First-principles data

B2 TiCu; EAM (force field) (remark: without LO-TO splitting); highest-frequency Γ mode without LO–TO splitting 253 cm⁻¹
BiGa2N3 in P3m1; PBE; calculated band gap E_g 0.00 eV
InGaPAs in R3m, ε_biax = +1% in the (0001) plane, all other strains zero; r²SCAN+D3(BJ); elastic strain energy 2.226 meV per atom; half-trace of the in-plane stress tensor (compression negative) 1.628 GPa
AlGa3B4N4P4 in P-6m2, +1% biaxial strain in the (0001) plane; PBE+D3(BJ) (remark: doubtful: the gap is so narrow that the bands may be inverted); hole effective mass m_h* harmonically averaged over directions 0.241 m_0
Tl2S in P63/mmc; PBEsol; atomic volume 25.7 Å³ per atom; vs measured: Tl2S (R3): volume 28.91 Å³/atom (diffraction)
HfTa₂Nb₂N₅ in I4/mmm; PBEsol; formation energy -1.33 eV atom⁻¹
Zr₂Sn₂S₇Se in P3m1, under 2 GPa; r²SCAN+rVV10; atomic volume 22.2 Å³ per atom
HfNbC2 in P4/mmm; PBEsol; formation energy -0.82 eV atom⁻¹
In₇NP₆ in Imm2, [010]–[001] shear strain: +3.6%; GFN1-xTB (tight binding); elastic strain energy 3.345 meV per atom; shear stress τ 1.183 GPa
ordered AlSb₀.₅P₀.₅ in P4̄m2, ordering with Pm symmetry, 67% of pairs unlike; HSE06@PBE; calculated band gap E_g 1.23 eV
wurtzite GaN in P6₃mc; HSE06; calculated minimum direct energy gap 3.243 eV; vs measured: band gap 3.4 eV (bulk)
ordered Ge₀.₉Si₀.₁ in I4̄m2, under biaxial strain of -2.4% in the (001) plane; PET-OMat-S (machine-learned potential); elastic strain energy 9.986 meV per atom; half-trace of the in-plane stress tensor (compression negative) -2.946 GPa